cubic BaZrO$_{3}$ (Pm$\bar{3}$m, #221) was studied in r2SCAN, where its lattice parameter a equals 4.206 Å. In the lab, BaZrO3 (Pm-3m) shows a = 4.193 Å (cubic perovskite).
A gold atom occupying a copper lattice site in CuSnO$_{2}$ (P4mm, #99) (1-in-8 replacement) was studied in PBE+D3(BJ), where its lattice parameter a equals 3.888 Å, its doped-site bond distance d$_{avg}$, averaged over the 4 nearest neighbours equals 2.066 Å and its relative change in volume per atom equals 2.571 %.
Within r2SCAN, an indium atom occupying a tin lattice site in TiSn$_{3}$S$_{8}$ (R$\bar{3}$m, #166) (1-in-6 replacement) is found to have a lattice parameter a of 7.434 Å, a lattice parameter c of 17.41 Å, a doped-site bond distance d$_{avg}$, averaged over the 6 nearest neighbours of 2.627 Å and a relative change in volume per atom of 0.388 %.
MgGeAs$_{2}$ (Pna2$_{1}$, #33) was studied in PBEsol, where its lattice parameter a equals 7.008 Å, its b equals 8.393 Å, its lattice parameter c equals 6.722 Å, its mass per unit volume equals 4.146 g/cm³, its average nearest-neighbor distance equals 2.469 Å and its shortest interatomic distance d$_{min}$ equals 2.421 Å.
A silicon atom occupying an arsenic lattice site in Ag$_{3}$AsS$_{3}$ (R3c, #161) (x_Si = 25%) was studied in r2SCAN, where its lattice parameter a equals 10.74 Å, its lattice parameter c equals 9.115 Å, its doped-site bond distance d$_{avg}$, averaged over the 3 nearest neighbours equals 2.150 Å and its relative change in volume per atom equals 0.066 %.
Within PBE, a nitrogen atom occupying a sulfur lattice site in ordered MgS$_{0.5}$Se$_{0.5}$ (I$\bar{4}$m2, #119) (1-in-8 replacement) is found to have a lattice parameter a of 8.149 Å, a lattice parameter c of 11.62 Å, a doped-site bond distance d$_{avg}$, averaged over the 4 nearest neighbours of 2.068 Å and a relative change in volume per atom of -3.188 %.
Within LDA, ZrW$_{2}$TiSi$_{4}$ (Pmm2, #25) is found to have a lattice parameter a of 2.963 Å, a b of 7.958 Å and a lattice parameter c of 5.146 Å.
A tin atom occupying a gallium lattice site in GaSb (x_Sn = 25%) was studied in PBE, where its lattice parameter a equals 6.392 Å, its doped-site bond distance d$_{avg}$, averaged over the 4 nearest neighbours equals 2.900 Å and its relative change in volume per atom equals 8.787 %.
A germanium atom occupying a phosphorus lattice site (site 2 of 2) in Lu$_{4}$P$_{2}$S$_{3}$ (P$\bar{6}$m2, #187) (1-in-6 replacement) was studied in PBE, where its lattice parameter a equals 8.151 Å, its lattice parameter c equals 3.700 Å, its doped-site bond distance d$_{avg}$, averaged over the 6 nearest neighbours equals 3.120 Å and its relative change in volume per atom equals 1.299 %.
An iodine atom occupying a tellurium lattice site (site 4 of 4) in Te$_{4}$Se$_{5}$ (P1, #1) (x_I = 25%) was studied in PBEsol, where its lattice parameter a equals 6.907 Å, its b equals 7.070 Å, its lattice parameter c equals 6.946 Å, its doped-site bond distance d$_{avg}$, averaged over the 2 nearest neighbours equals 3.098 Å and its relative change in volume per atom equals 4.582 %.
Within r2SCAN+D3(BJ), Hf3SSe5 (P3m1) is found to have a lattice parameter a of 3.724 Å and a lattice parameter c of 18.43 Å.
Sr$_{2}$CrHfO$_{6}$ (Fm$\bar{3}$m, #225) was studied in r2SCAN, where its lattice parameter a equals 7.917 Å.
ordered Mg$_{0.25}$Zn$_{0.75}$O (P3m1, #156) was studied in PBEsol, where its lattice parameter a equals 3.248 Å, its lattice parameter c equals 10.35 Å, its mass per unit volume equals 4.996 g/cm³, its average nearest-neighbor distance equals 1.971 Å and its shortest interatomic distance d$_{min}$ equals 1.960 Å.
Within PBE, a lanthanum atom occupying a calcium lattice site (6-fold site) in Ca$_{3}$AsSb (Pmm2, #25) (with 5.56% lanthanum and -1% equibiaxial strain parallel to (001) in the ordered crystal's frame) is found to have a lattice parameter a of 4.745 Å, a b of 5.235 Å, a lattice parameter c of 7.301 Å, a doped-site bond distance d$_{avg}$, averaged over the 6 nearest neighbours of 3.329 Å and a relative change in volume per atom of 0.211 %.
Within PBE+D3(BJ), Br substituting for Te (6-fold site) in Sb2STe2 (R3m) (1 in 14) is found to have a lattice parameter a of 4.158 Å, a lattice parameter c of 28.86 Å, a doped-site bond distance d$_{avg}$, averaged over the 6 nearest neighbours of 3.209 Å and a relative change in volume per atom of 0.239 %.
Within PBE, Sn substituting for Ga (site 3 of 4) in InGa4As5 (Cm) (1 in 12) is found to have a lattice parameter a of 7.250 Å, a b of 4.181 Å, a lattice parameter c of 17.04 Å, a doped-site bond distance d$_{avg}$, averaged over the 4 nearest neighbours of 2.692 Å and a relative change in volume per atom of 2.388 %.
Au substituting for Zn in ZnSnSb2 (I-42d) (1 in 8) was studied in r2SCAN, where its lattice parameter a equals 6.305 Å, its lattice parameter c equals 12.74 Å, its doped-site bond distance d$_{avg}$, averaged over the 4 nearest neighbours equals 2.663 Å and its relative change in volume per atom equals 0.193 %.
GeSb$_{2}$Se$_{2}$Te$_{2}$ (R3m, #160) was studied in rev-vdW-DF2, where its lattice parameter a equals 4.163 Å and its lattice parameter c equals 39.85 Å.
An antimony atom occupying a tellurium lattice site (site 2 of 2) in Mo$_{2}$SSe$_{2}$Te (P3m1, #156) (1-in-6 replacement) was studied in r2SCAN+D3(BJ), where its lattice parameter a equals 3.329 Å, its lattice parameter c equals 26.05 Å, its doped-site bond distance d$_{avg}$, averaged over the 3 nearest neighbours equals 2.762 Å and its relative change in volume per atom equals -0.327 %.
Within PBE, a nitrogen atom occupying a carbon lattice site (next to 6 Ta) in ordered Ta$_{0.8}$Nb$_{0.2}$C (I4/mmm, #139) (x_N = 20%) is found to have a lattice parameter a of 3.155 Å, a lattice parameter c of 22.42 Å, a doped-site bond distance d$_{avg}$, averaged over the 6 nearest neighbours of 2.246 Å and a relative change in volume per atom of -0.696 %.
Within PBEsol, NbCo$_{2}$Al (P4/mmm, #123) is found to have a lattice parameter a of 2.766 Å and a lattice parameter c of 6.495 Å.
Within PBEsol, a chlorine atom occupying an oxygen lattice site (site 2 of 3) in BaSrZr$_{2}$O$_{6}$ (Imm2, #44) (x_Cl = 8.33%) is found to have a lattice parameter a of 5.857 Å, a b of 8.670 Å, a lattice parameter c of 5.889 Å, a doped-site bond distance d$_{avg}$, averaged over the 2 nearest neighbours of 2.492 Å and a relative change in volume per atom of 5.428 %.
Within PBE, P substituting for O (next to 1 Cd and 3 Zn) in MgCdZn3O5 (R3m) (5% P) is found to have a lattice parameter a of 3.343 Å, a lattice parameter c of 41.88 Å, a doped-site bond distance d$_{avg}$, averaged over the 4 nearest neighbours of 2.330 Å and a relative change in volume per atom of 2.438 %.
A fluorine atom occupying an oxygen lattice site in LiNbO$_{2}$ (P6$_{3}$/mmc, #194) (1-in-16 replacement) was studied in r2SCAN, where its lattice parameter a equals 2.897 Å, its lattice parameter c equals 10.56 Å, its doped-site bond distance d$_{avg}$, averaged over the 6 nearest neighbours equals 2.213 Å and its relative change in volume per atom equals 0.982 %.
A phosphorus atom occupying a germanium lattice site (site 1 of 3) in ordered Si$_{0.5}$Ge$_{0.5}$ (P3m1, #156) (1-in-12 replacement) was studied in PBEsol, where its lattice parameter a equals 3.918 Å, its lattice parameter c equals 9.472 Å, its doped-site bond distance d$_{avg}$, averaged over the 4 nearest neighbours equals 2.344 Å and its relative change in volume per atom equals -1.378 %.
A silicon atom occupying an arsenic lattice site (site 3 of 3) in Ga$_{6}$As$_{5}$Sb (R3, #146) (x_Si = 20%) was studied in r2SCAN, where its lattice parameter a equals 6.969 Å, its doped-site bond distance d$_{avg}$, averaged over the 4 nearest neighbours equals 2.394 Å and its relative change in volume per atom equals -0.803 %.
A chlorine atom occupying a sulfur lattice site in Ni$_{3}$Tl$_{2}$S$_{2}$ (R$\bar{3}$m, #166) (x_Cl = 12.5%) was studied in PBEsol, where its lattice parameter a equals 5.435 Å, its lattice parameter c equals 13.72 Å, its doped-site bond distance d$_{avg}$, averaged over the 3 nearest neighbours equals 2.223 Å and its relative change in volume per atom equals 0.723 %.
rock salt ZrC was studied in PBE, where its lattice parameter a equals 4.701 Å, its mass per unit volume equals 6.599 g/cm³, its average nearest-neighbor distance equals 2.351 Å and its shortest interatomic distance d$_{min}$ equals 2.351 Å. As measured, it has a = 4.689 Å (NaCl type) and a density of 6730 kg/m³.
ZrCl4 (P2/c) was studied in PBE+D3(BJ), where its lattice parameter a equals 6.300 Å, its b equals 7.372 Å, its lattice parameter c equals 6.195 Å, its mass per unit volume equals 2.841 g/cm³, its average nearest-neighbor distance equals 2.392 Å and its conventional-cell β equals 108.8 degrees. In the lab, it shows a = 6.361, b = 7.407, c = 6.256 Å (X-ray diffraction, on the paper's own axes) and a density of 2.803 g/cm³ (monoclinic, 288 K).
Within PBE, TiNbO$_{4}$ (I$\bar{4}$m2, #119) is found to have a lattice parameter a of 3.925 Å, a lattice parameter c of 9.795 Å, a mass per unit volume of 4.507 g/cm³, an average nearest-neighbor distance of 2.006 Å and a mean interatomic distance between niobium and its 6 nearest neighbouring atoms of 2.011 Å.
Within LDA, B3 BeTe is found to have a lattice parameter a of 5.571 Å, a mass per unit volume of 5.249 g/cm³, an average nearest-neighbor distance of 2.412 Å and a mean interatomic distance between tellurium and its 4 nearest neighbouring atoms of 2.412 Å. Measurements on BeTe (F-43m) find a = 5.626 Å (sphalerite, 298 K) and a density of 5.09 g/cm³.
marcasite FeS$_{2}$ (Pnnm, #58) was studied in PBE, where its lattice parameter a equals 4.437 Å, its b equals 5.410 Å and its lattice parameter c equals 3.390 Å. In experiments on FeS2 (Pnnm), a = 4.445, b = 5.425, c = 3.386 Å (diffraction, on the paper's own axes).